stillwellite-type PbBPO5: calculated and measured properties

Volume
- calculated, HSE06: 11.97 Å³/atom
- calculated, LDA: 11.48 Å³/atom
- calculated, mBEEF: 12.07 Å³/atom
- calculated, r2SCAN: 11.89 Å³/atom
- calculated, MACE-MPA-0 (machine-learned potential): 12.39 Å³/atom
- calculated, PBEsol: 11.86 Å³/atom
- lab: 11.55 Å³/atom (diffraction)

Lattice constant a
- calculated, r2SCAN: 6.921 Å
- calculated, HSE06: 6.942 Å
- lab: 6.91 Å (X-ray diffraction)
- lab: 6.851 Å (diffraction)

Lattice constant c
- calculated, r2SCAN: 6.881 Å
- calculated, HSE06: 6.885 Å
- lab: 6.821 Å (diffraction)
- lab: 6.871 Å (X-ray diffraction)